{"formula": "trigonal BaSi2", "sg": "No. 164", "case": "biaxial ε_∥ = -3%, (0001) plane", "xc": "GGA-PBE", "remark": "without LO-TO splitting", "highest zone-center phonon frequency [cm-1]": 439, "lab value": "BaSi2 (orthorhombic, Pnma): highest zone-centre phonon = 486 cm⁻¹ (film, Raman microscopy)"}
{"formula": "rhombohedral SiGe", "sg": "No. 166", "case": "biaxial ε_∥ = -0.5%, (0001) plane", "xc": "PET-MAD-S 1.6 (machine-learned potential)", "remark": "without LO-TO splitting", "highest zone-center phonon frequency [cm-1]": 469, "lab value": "Si0.5Ge0.5 (diamond-type random alloy, Fd-3m): highest zone-centre phonon = 490 cm⁻¹ (film, 300 K, Raman scattering)"}
{"formula": "monoclinic Cs2Y2S3O", "sg": "No. 6", "xc": "MACE-MPA-0 (machine-learned potential)", "remark": "without LO-TO splitting", "highest zone-center phonon frequency [cm-1]": 367}
{"formula": "trigonal GaAlSb2", "sg": "No. 156", "case": "biaxial ε_∥ = -4.5%, (11-20) plane", "xc": "DFT-LDA", "remark": "without LO-TO splitting", "highest zone-center phonon frequency [cm-1]": 351}
{"formula": "tetragonal CSi9", "sg": "No. 119", "xc": "PET-OMAD-S (machine-learned potential)", "remark": "without LO-TO splitting", "highest zone-center phonon frequency [cm-1]": 579}
{"formula": "orthorhombic ZrSiGe2", "sg": "No. 38", "xc": "GGA-PBE", "remark": "without LO-TO splitting", "highest zone-center phonon frequency [cm-1]": 319}
{"formula": "rhombohedral Ga2CS", "sg": "No. 160", "case": "+2% axial strain in the [0001] direction", "xc": "PET-OMat-S (machine-learned potential)", "remark": "without LO-TO splitting", "highest zone-center phonon frequency [cm-1]": 573}
{"formula": "Al2PSb", "sg": "P3m1", "xc": "r²SCAN", "remark": "without LO-TO splitting", "highest zone-center phonon frequency [cm-1]": 418}
{"formula": "ZrS2", "case": "sheet", "xc": "GGA-PBE", "remark": "without LO-TO splitting", "highest zone-center phonon frequency [cm-1]": 334}
{"formula": "cubic ScFeS3", "sg": "No. 221", "xc": "SevenNet-0 (machine-learned potential)", "remark": "without LO-TO splitting", "highest zone-center phonon frequency [cm-1]": 522}
{"formula": "hexagonal KNaBeF4", "sg": "No. 173", "xc": "SevenNet-0 (machine-learned potential)", "remark": "without LO-TO splitting", "highest zone-center phonon frequency [cm-1]": 837}
{"formula": "NbMoS2Se2", "sg": "P3m1", "xc": "GFN1-xTB (tight binding)", "remark": "without LO-TO splitting", "highest zone-center phonon frequency [cm-1]": 356}
{"formula": "orthorhombic CoNbSi2", "sg": "No. 47", "xc": "PET-OMat-S (machine-learned potential)", "remark": "without LO-TO splitting", "highest zone-center phonon frequency [cm-1]": 390}
{"formula": "trigonal GeTi3O8", "sg": "No. 149", "case": "-4.5% axial strain in the [0001] direction", "xc": "rigid-ion Morse (force field)", "remark": "without LO-TO splitting", "highest zone-center phonon frequency [cm-1]": 1053}
{"formula": "tetragonal HfPdGe", "sg": "No. 129", "xc": "PET-MAD-S 1.6 (machine-learned potential)", "remark": "without LO-TO splitting", "highest zone-center phonon frequency [cm-1]": 227}
{"formula": "orthorhombic TaMoN2", "sg": "No. 25", "xc": "MACE-MPA-0 (machine-learned potential)", "remark": "without LO-TO splitting", "highest zone-center phonon frequency [cm-1]": 568}
{"formula": "AlB2-type HfB2", "sg": "P6/mmm", "xc": "GGA-PBEsol", "remark": "without LO-TO splitting", "highest zone-center phonon frequency [cm-1]": 822}
{"formula": "ZrPdS4", "sg": "P2/m", "xc": "r²SCAN+rVV10", "remark": "without LO-TO splitting", "highest zone-center phonon frequency [cm-1]": 338}
{"formula": "trigonal YScO3", "sg": "No. 156", "xc": "GGA-PBE", "remark": "without LO-TO splitting", "highest zone-center phonon frequency [cm-1]": 543}
{"formula": "β-Si3N4", "xc": "MACE-MPA-0+D3(BJ) (machine-learned potential)", "remark": "without LO-TO splitting", "highest zone-center phonon frequency [cm-1]": 1005, "lab value": "highest zone-centre phonon = 1047 cm⁻¹ (Raman)"}
{"formula": "hexagonal InAlO3", "sg": "No. 194", "case": "biaxial ε_∥ = +0.5%, (0001) plane", "xc": "GGA-PBEsol", "remark": "without LO-TO splitting", "highest zone-center phonon frequency [cm-1]": 763}
{"formula": "cubic CaTiO3", "sg": "No. 221", "case": "under an applied pressure of 8 GPa", "xc": "GGA-PBEsol", "remark": "without LO-TO splitting", "highest zone-center phonon frequency [cm-1]": 642}
{"formula": "β-TaNO", "sg": "P21/c", "case": "-2.4% uniaxial strain along [001]", "xc": "GGA-PBE", "remark": "without LO-TO splitting", "highest zone-center phonon frequency [cm-1]": 819, "lab value": "unstrained TaNO (P21/c): highest zone-centre phonon = 835 cm⁻¹ (powder, Raman at ambient conditions)"}
{"formula": "rock-salt TiC", "sg": "Fm-3m", "case": "at 3 GPa", "xc": "r²SCAN", "remark": "without LO-TO splitting", "highest zone-center phonon frequency [cm-1]": 522}